When GeSb4Te7 (P-3m1) is measured, a = 4.27, c = 23.84 Å (powder, X-ray diffraction). Calculations on hexagonal GeSb4Te7 in P-3m1 with r²SCAN+rVV10 yield a lattice parameter a of 4.277 Å and a c-axis length of 24.06 Å.
Calculations on AlIr$_{2}$TaSr in I$\bar{4}$m2, tetragonal with DFT-r2SCAN yield a lattice parameter a of 4.232 Å and a c-axis length of 11.24 Å.
With DFT-r2SCAN, we obtain for Sn$_{3}$Si$_{2}$ in Imm2, orthorhombic a lattice parameter a of 4.296 Å, a length of lattice vector b of 4.323 Å, a c-axis length of 30.80 Å, a mass per unit volume of 4.788 g/cm³, an average nearest-neighbor distance of 2.603 Å and an avg. distance from Sn to its 4 NNs of 2.698 Å.
With DFT-r2SCAN, we obtain for ZnAu$_{2}$Sc in Fm$\bar{3}$m, cubic a lattice parameter a of 6.526 Å, a mass per unit volume of 12.05 g/cm³, an average nearest-neighbor distance of 2.826 Å and a smallest interatomic separation of 2.826 Å.
Calculations on a phosphorus atom occupying an oxygen lattice site (P$_{O}$) (next to 2 Ti) in layered perovskite strontium orthotitanate (1 in 20) with DFT-HSE06 yield a lattice parameter a of 4.024 Å, a c-axis length of 12.45 Å, an average distance from the impurity site to the 2 nearest atoms of 2.372 Å and a relative change in volume per atom of 6.625 %.
Calculations on In substituting for Tl in RbTlI2 in R-3m (1 in 7) with DFT-HSE06 yield a lattice parameter a of 5.147 Å, a c-axis length of 25.21 Å, an average distance from the impurity site to the 6 nearest atoms of 3.573 Å and a relative change in volume per atom of -0.132 %.
Experiment gives AlAg2 (Mg type (hP2), P63/mmc) a density of 8.12 g/cm³. With DFT-r2SCAN, we obtain for AlAg$_{2}$ in C2/c, monoclinic a lattice parameter a of 8.473 Å, a length of lattice vector b of 5.016 Å, a c-axis length of 5.472 Å, a mass per unit volume of 8.163 g/cm³, an average nearest-neighbor distance of 2.792 Å and a conventional unit-cell parameter β of 121.9 degrees.
With DFT-r2SCAN, we obtain for a nickel atom occupying an iridium lattice site (Ni$_{Ir}$) in In$_{6}$Ir in P4/mmm, tetragonal (1 in 4) a lattice parameter a of 4.551 Å, a c-axis length of 8.073 Å, an average distance from the impurity site to the 8 nearest atoms of 2.698 Å and a relative change in volume per atom of -0.878 %.
Calculations on Ra2YOsO6 in Fm-3m with DFT-r2SCAN (remark: not the ground state) yield a lattice parameter a of 8.461 Å.
With r²SCAN+D3(BJ), we obtain for an arsenic atom occupying a sulfur lattice site (As$_{S}$) (site 4 of 8) in Sn$_{3}$ZrS$_{8}$ in P3m1, trigonal (1 in 24) a lattice parameter a of 3.664 Å, a c-axis length of 23.87 Å, an average distance from the impurity site to the 3 nearest atoms of 2.712 Å and a relative change in volume per atom of 0.461 %.
With DFT-r2SCAN, we obtain for Cu substituting for Cd (site 1 of 2) in Mg5Cd3S8 in P-4 (1 in 6) a lattice parameter a of 5.693 Å, a c-axis length of 11.42 Å, an average distance from the impurity site to the 4 nearest atoms of 2.334 Å and a relative change in volume per atom of -2.016 %.
Calculations on Al$_{2}$Zn$_{3}$Te$_{6}$ in R3, rhombohedral with DFT-r2SCAN yield a lattice parameter a of 7.428 Å, a c-axis length of 21.01 Å, a mass per unit volume of 5.040 g/cm³, an average nearest-neighbor distance of 2.617 Å and an avg. distance from Zn to its 4 NNs of 2.658 Å.
With r²SCAN+rVV10, we obtain for a gallium atom occupying a germanium lattice site (Ga$_{Ge}$) (site 6 of 8) in Ge$_{8}$SSe$_{5}$Te$_{2}$ in Pm, monoclinic (1 in 16) a lattice parameter a of 9.264 Å, a length of lattice vector b of 3.846 Å, a c-axis length of 11.81 Å, an average distance from the impurity site to the 3 nearest atoms of 2.676 Å and a relative change in volume per atom of -0.759 %.
With DFT-r2SCAN, we obtain for a niobium atom occupying a titanium lattice site (Nb$_{Ti}$) in Ag$_{3}$Ti$_{3}$S$_{8}$ in R$\bar{3}$m, rhombohedral (1 in 6) a lattice parameter a of 7.198 Å, a c-axis length of 18.98 Å, an average distance from the impurity site to the 6 nearest atoms of 2.466 Å and a relative change in volume per atom of 0.748 %.
With DFT-r2SCAN, we obtain for Al$_{4}$Ni$_{2}$ScCa in Amm2, orthorhombic a lattice parameter a of 6.886 Å, a length of lattice vector b of 4.014 Å and a c-axis length of 9.803 Å.
With DFT-r2SCAN, we obtain for a zinc atom occupying a silicon lattice site (Zn$_{Si}$) in Al$_{2}$Fe$_{3}$Si in P$\bar{3}$m1, trigonal (1 in 9) (remark: doubtful) a lattice parameter a of 4.007 Å, a c-axis length of 4.916 Å, an average distance from the impurity site to the 8 nearest atoms of 2.537 Å and a relative change in volume per atom of 3.456 %.
With DFT-r2SCAN, we obtain for a tantalum atom occupying a niobium lattice site (Ta$_{Nb}$) in RhV$_{3}$Nb$_{2}$ in P6$_{3}$/mmc, hexagonal (1 in 12) a lattice parameter a of 5.008 Å, a c-axis length of 8.349 Å, an average distance from the impurity site to the 16 nearest atoms of 2.983 Å and a relative change in volume per atom of -0.094 %.
Calculations on an arsenic atom occupying a sulfur lattice site (As$_{S}$) (site 4 of 4) in HgCd$_{4}$S$_{4}$Se in P1, triclinic (1 in 16) with DFT-r2SCAN yield a lattice parameter a of 4.196 Å, a length of lattice vector b of 5.956 Å, a c-axis length of 11.11 Å, an average distance from the impurity site to the 4 nearest atoms of 2.564 Å and a relative change in volume per atom of 0.471 %.
With DFT-r2SCAN, we obtain for a scandium atom occupying a ruthenium lattice site (Sc$_{Ru}$) in L12 Ru$_{3}$Nb (1 in 24) a lattice parameter a of 3.891 Å, an average distance from the impurity site to the 12 nearest atoms of 2.839 Å and a relative change in volume per atom of 1.531 %.
Calculations on a copper atom occupying a nickel lattice site (Cu$_{Ni}$) in Ni$_{2}$HfSi$_{2}$ in I4/mmm, tetragonal (10% Cu) with DFT-r2SCAN yield a lattice parameter a of 3.722 Å, a c-axis length of 9.677 Å, an average distance from the impurity site to the 4 nearest atoms of 2.296 Å and a relative change in volume per atom of 0.450 %.
With DFT-r2SCAN, we obtain for Cr substituting for Cd in stannite Cu2CdSnS4 in I-42m (1 in 4) a lattice parameter a of 5.589 Å, a c-axis length of 10.73 Å, an average distance from the impurity site to the 4 nearest atoms of 2.407 Å and a relative change in volume per atom of -1.244 %.
Calculations on a chromium atom occupying a tantalum lattice site (Cr$_{Ta}$) in θ-tantalum nitride (1 in 18) with DFT-r2SCAN yield a lattice parameter a of 2.927 Å, a c-axis length of 2.868 Å, an average distance from the impurity site to the 6 nearest atoms of 2.197 Å and a relative change in volume per atom of -1.212 %.
Calculations on GeSiCSn in I2$_{1}$2$_{1}$2$_{1}$, orthorhombic with DFT-HSE06 yield a lattice parameter a of 5.159 Å, a length of lattice vector b of 5.348 Å and a c-axis length of 10.32 Å.
With DFT-r2SCAN, we obtain for IrPb in Cmcm a lattice parameter a of 4.147 Å, a length of lattice vector b of 7.187 Å, a c-axis length of 5.665 Å, a mass per unit volume of 15.71 g/cm³, an average nearest-neighbor distance of 2.782 Å and an avg. distance from Pb to its 6 NNs of 2.782 Å.
Experiment gives Sb2Te3 (R-3m) a = 4.256, c = 30.363 Å (rhombohedral tetradymite, 300 K, hexagonal setting, powder XRD). With r²SCAN+rVV10, we obtain for rhombohedral Sb2Te3 in R-3m a lattice parameter a of 4.289 Å and a c-axis length of 31.02 Å.
Calculations on a selenium atom occupying a tellurium lattice site (Se$_{Te}$) (next to 3 Ag and 3 Sb) in Ag$_{4}$GeSb$_{3}$Te$_{8}$ in R$\bar{3}$m, rhombohedral (1 in 16) with DFT-r2SCAN yield a lattice parameter a of 8.545 Å, a c-axis length of 20.72 Å, an average distance from the impurity site to the 6 nearest atoms of 2.930 Å and a relative change in volume per atom of -0.986 %.
Calculations on an indium atom occupying a germanium lattice site (In$_{Ge}$) (4-fold site) in Ru$_{3}$Y$_{2}$Ge$_{5}$ in C2/c, monoclinic (1 in 20) with DFT-r2SCAN yield a lattice parameter a of 13.74 Å, a length of lattice vector b of 9.803 Å, a c-axis length of 5.804 Å, an average distance from the impurity site to the 4 nearest atoms of 2.670 Å and a relative change in volume per atom of 1.055 %.
Calculations on a silicon atom occupying a hafnium lattice site (Si$_{Hf}$) in cotunnite hafnium oxide (1 in 16) with DFT-r2SCAN yield a lattice parameter a of 5.495 Å, a length of lattice vector b of 3.374 Å, a c-axis length of 6.493 Å, an average distance from the impurity site to the 9 nearest atoms of 2.253 Å and a relative change in volume per atom of 1.169 %.
With DFT-PBEsol, we obtain for a cerium atom occupying a titanium lattice site (Ce$_{Ti}$) in titanium monosulfide in P6$_{3}$/mmc, hexagonal (1 in 18) a lattice parameter a of 3.247 Å, a c-axis length of 6.463 Å, an average distance from the impurity site to the 6 nearest atoms of 2.619 Å and a relative change in volume per atom of 3.438 %.
Calculations on a lead atom occupying a germanium lattice site (Pb$_{Ge}$) (site 3 of 3) in calcium metagermanate wollastonite (1 in 6) with DFT-HSE06 yield a lattice parameter a of 7.391 Å, a length of lattice vector b of 7.605 Å, a c-axis length of 8.212 Å, an average distance from the impurity site to the 4 nearest atoms of 2.040 Å and a relative change in volume per atom of 2.438 %.
Calculations on a bromine atom occupying a sulfur lattice site (Br$_{S}$) in Ag$_{3}$SF$_{2}$ in C2/m, monoclinic (1 in 5) with DFT-PBEsol yield a lattice parameter a of 6.159 Å, a length of lattice vector b of 10.39 Å, a c-axis length of 3.580 Å, an average distance from the impurity site to the 6 nearest atoms of 2.766 Å and a relative change in volume per atom of 0.058 %.
With DFT-r2SCAN, we obtain for a nickel atom occupying a platinum lattice site (Ni$_{Pt}$) (site 4 of 4) in Pd$_{2}$Pt$_{9}$V in P4/mmm, tetragonal (1 in 36) a lattice parameter a of 3.905 Å, a c-axis length of 11.71 Å, an average distance from the impurity site to the 12 nearest atoms of 2.705 Å and a relative change in volume per atom of -0.575 %.